Computed values

Crystal; Space group; Case; Method; Remark; Result; measured
Be3Zn3Se5Te; P3m1; -; GGA-PBEsol; without LO-TO splitting; highest optical phonon frequency at Γ 538 cm^-1; -
SrAgCuGe2; No. 119; -; GGA-PBEsol; -; "DOS within ~0.2 eV of E_F 0.312 states/eV per atom; arithmetic mean of the Voigt and Reuss shear moduli 39.06 GPa; Young's modulus (Voigt–Reuss–Hill average) 100.3 GPa; C11 137.5 GPa; C12 28.77 GPa; C13 57.96 GPa"; -
CrSi2; No. 70; -; HSEsol; -; calculated E_gap 0.79 eV; CrSi2 (P6222): band gap = 0.3 eV (approximate value)
Sr2Ni2GaGe; No. 99; -; HSE; -; "DOS within ~0.2 eV of E_F 0.662 states/eV per atom; C11 112.6 GPa; C12 13.15 GPa; C13 20.16 GPa; C33 26.59 GPa; C44 -43.45 GPa"; -
Al4P3N; No. 215; -; LDA; -; "arithmetic mean of the Voigt and Reuss shear moduli 59.36 GPa; Young's modulus (Voigt–Reuss–Hill average) 150.0 GPa; highest Gamma-point phonon wavenumber of the calculated cell 526.0 cm^-1; energy relative to the composition-weighted average of AlP and AlN in their F-43m forms 181.6 meV per atom; Poisson's ratio ν_H in the Hill approximation 0.263; calculated Vickers hardness (empirical relation) 8.964 GPa"; -
Be2Zn2SeS3; No. 8; -; r²SCAN; -; "one-third of the trace of the high-frequency dielectric tensor 5.393; zero-frequency electronic refractive index (directional average) 2.322"; -
Na2Ga2OSe3; No. 5; -; GGA-PBEsol; -; "lowest zone-center optical phonon frequency (negative if imaginary) 60.21 cm^-1; one-third of the trace of the high-frequency dielectric tensor 5.332; zero-frequency electronic refractive index (directional average) 2.309"; -
CaGeO3 perovskite; No. 62; -; PET-MAD-S 1.6 (machine-learned potential); -; volume per atom 10.4 Å3/atom; volume = 10.32 Å³/atom (diffraction)
Mg2PdO4; Cmmm; -; AM05; -; calculated minimum direct energy gap 1.580 eV; -
HfPdCuGa2; No. 119; -; HSE12s+SOC; -; DOS within ~0.2 eV of E_F 0.478 states/eV per atom; -
Ag8CuNi; No. 65; -3% biaxial strain parallel to (001); GGA-PBEsol; doubtful; strain energy 13.65 meV per atom; -
NaLiSe; P4/nmm; -; DD-r²SCANH; -; calculated E_gap 4.36 eV; -
MgZrIrCo; F-43m; +3% biaxial strain in the (110) plane; HSE; -; calculated E_gap 0.00 eV; -
CaAu2In; No. 123; -; vdW-DF-cx; -; volume per atom 21.3 Å3/atom; -
HfSe2; No. 166; +1.5% biaxial strain parallel to (0001); r²SCAN+rVV10; -; calculated minimum direct energy gap 1.803 eV; unstrained HfSe2 (1T, P-3m1): smallest direct gap = 2.02 eV (reflectivity)
NBrCl; No. 2; +2.4% biaxial strain parallel to (100); evGW@r²SCAN; -; calculated E_gap 5.49 eV; -
chalcopyrite BeSiP2; -; -; r²SCAN; -; volume per atom 16.7 Å3/atom; -
α-Ge3N4; -; +3.6% biaxial strain parallel to (11-20); GGA-PBEsol; -; "lowest zone-center optical phonon frequency (negative if imaginary) 115.6 cm^-1; one-third of the trace of the high-frequency dielectric tensor 5.508; zero-frequency electronic refractive index (directional average) 2.347"; unstrained Ge3N4 (Fd-3m): refractive index = 2.4 (Brillouin scattering combined with laser ultrasonics)
B4N2PAs; No. 160; uniaxial strain ε = -1% along [0001]; GFN1-xTB (tight binding); -; volume per atom 9.2 Å3/atom; -
IrPt2Al2; P-3m1; -; r²SCAN; -; ΔE_f -0.85 eV/atom; -
TaWVC3; No. 146; -; HSE; -; calculated E_gap 0.00 eV; -
Y3ScS8; No. 1; -; r²SCAN; -; calculated E_gap 2.01 eV; -
TlSbF4; C2; -2% biaxial strain in the (001) plane; HSE; without LO-TO splitting; highest optical phonon frequency at Γ 523 cm^-1; -
CaCd5As4; No. 164; -; HSE; doubtful; calculated E_gap 0.20 eV; -